Calculated properties

compound & case & method & volume per atom [Å³/atom] & experiment \\
\hline
wurtzite BP & P = 3 GPa & DFT-LDA & 11 & BP (F-43m) at ambient pressure: volume = 11.77 Å³/atom (diffraction) \\